* Hf5C3N2 in C2/m, substitutional O impurity at the C site (site 1 of 2), 1 in every 9 substituted: DFT (PBEsol) (remark: doubtful: it includes the strain energy of another functional's geometry) substitution energy -3.68 eV
* Ta4C3 in R3m, substitutional Cl impurity at the C site (site 1 of 3), 1 in every 12 substituted: DFT (PBE) substitution energy 4.42 eV
* MoTaS3Se in P3m1: PBE+D3(BJ) average DOS within approximately ±0.4 eV of the Fermi level 0.351 states/eV per atom
* diamond cubic Si in Fd-3m: DFT (PBE) volume 20.4 Å3/atom [experimental value: volume = 20.02 Å³/atom (300 K, diffraction)]
* GeSi2 in P1, substitutional Ga impurity at the Si site (site 4 of 8), 1 in every 16 substituted: DFT (PBE) substitution energy 0.40 eV
* Cd2BeMg2Te5 in Cm, substitutional S impurity at the Te site (site 3 of 5), 1 in every 15 substituted: HSE06@PBE calculated largest spacing between adjacent energy levels near the Fermi level 2.076 eV, calculated E_LUMO − E_HOMO 2.076 eV
* Ta2Ba2O7 in Imma, neutral vacant Ba site (4-fold site), 44-atom host supercell, chemical potentials taken from the elemental phases: SevenNet-0+D3(BJ) (machine-learned potential) formation energy 7.53 eV
* InSe in R3m, two-dimensional crystal, 2-layer slab: HSE06@PBE calculated energy gap 1.67 eV [experimental value: InSe (gamma, layered, R3m): optical gap = 1.69 eV (few layers, 3 layers, 300 K, photoluminescence)]
* ordered Zr0.5Ti0.5Si (100) surface in P2_1/m, 5.1 Å thick film: DFT (PBE) WF 3.83 eV
* ordered Ga0.5Al0.5P0.5Sb0.5 in I2_12_12_1: AM05 calculated largest spacing between adjacent energy levels near the Fermi level 0.414 eV, calculated E_LUMO − E_HOMO 0.414 eV
* Rh3Si2 in P-3m1, (0001) surface, 20.2 Å film: revPBE (remark: doubtful: it includes the strain energy of another functional's geometry) surface energy per unit area 1.64 J m⁻²
* RbTiPBr2 in P-6m2, (11-20) surface, 6.3 Å film: PET-OMat-S (machine-learned potential) surface energy per unit area 0.07 J m⁻²
* PbCdNa2 in F-43m, neutral vacant Cd site, periodic cell with 32 atoms: DFT (PBEsol) average displacement of first-nearest-neighbor atoms away from the defect site -0.203 angstrom, maximum host-atom displacement 0.415 angstrom
* TaVC2 (11-20) surface in R-3m, 4.6 Å thick film: DFT (PBEsol) (remark: doubtful: it includes the strain energy of another functional's geometry) surface energy per unit area 3.61 J m⁻²
* ilmenite-type ZnTiO3 in R-3, (0001) surface, 9.2 Å film: PW91 EA 3.39 eV
* ordered Na0.5Li0.5NbO3 in R3: DFT (PBE) a-axis length 5.393 angstrom, c-axis lattice parameter 14.00 angstrom
* Ti5CN4 in I4/m, Mn substituting for Ti (next to 2 C and 4 N), 20% Mn: DFT (PBEsol) average DOS within approximately ±0.4 eV of the Fermi level 0.486 states/eV per atom, DOS spin polarization near E_F 14.07 %, total spin magnetic moment of the cell 3.095 μ_B, largest atomic spin magnetic moment 2.706 μ_B
* Ta2AsPO10 in C2: r²SCAN+rVV10 (remark: doubtful: it includes the strain energy of another functional's geometry) mixing energy relative to TaPO5 and TaAsO5 in the C2/c structure 3.676 meV per atom
* HInO2 (110) surface in Pmn2_1, 13.6 Å thick film: revPBE+D3(BJ) EA 4.91 eV
* L12 AuPd3 (111) surface in Pm-3m, 9.1 Å thick film: DFT (PBEsol) WF 5.44 eV
* Cu2GeSe4 in I-42m: DFT (PBEsol) a-axis length 5.326 angstrom, c-axis lattice parameter 10.65 angstrom, crystallographic density D_x 5.671 g/cc, avg. NN distance r_NN 2.359 angstrom, separation of the closest pair of atoms 2.352 angstrom
* beta-Ge3N4 in P6_3/m, neutral vacant Ge site, periodic cell with 28 atoms: DFT (PBEsol) (remark: doubtful) largest atomic spin magnetic moment 0.709 μ_B
* Si2GeC in P-4m2: DFT (PBEsol) volume 14.9 Å3/atom
* Pb4SSeTe2 in C2/m: DFT (PBEsol) separation of the closest pair of atoms 2.985 angstrom
* quartz (SiO2) in P3_121, (10-10)-oriented surface, 7.2 Å thick film: HSE06@PBE ionization potential (IP) 8.82 eV [experimental value: SiO2 (amorphous): ionisation energy = 9.4 eV]
* Zr2CAl MAX phase in P6_3/mmc: r2SCAN meta-GGA volume 17.4 Å3/atom
* GaAl5N6 in P31m, substitutional Cd impurity at the Al site (site 2 of 2), 6.67% Cd doping: DFT (PBEsol) (remark: doubtful) total spin magnetic moment of the cell 0.984 μ_B
* ZnCd4MgSe6 in Pm: DFT-LDA volume 26.0 Å3/atom
* LaAuO2 in R-3m, (11-20) surface, 5.8 Å film: PBEsol+D3 surface energy per unit area 1.16 J m⁻²
* ferroelectric LiTaO3 in R3c, (11-20) surface, 5.1 Å film: DFT (PBEsol) EA 2.48 eV
* ordered In0.6Al0.4P0.6As0.4 in Cm: DFT (PBEsol) E_f -0.33 eV per atom
* ordered Ga0.5Al0.5N in P3m1, neutral native Ga interstitial, 48-atom host supercell, chemical potentials taken from the elemental phases: MACE-MPA-0 (machine-learned potential) formation energy 6.69 eV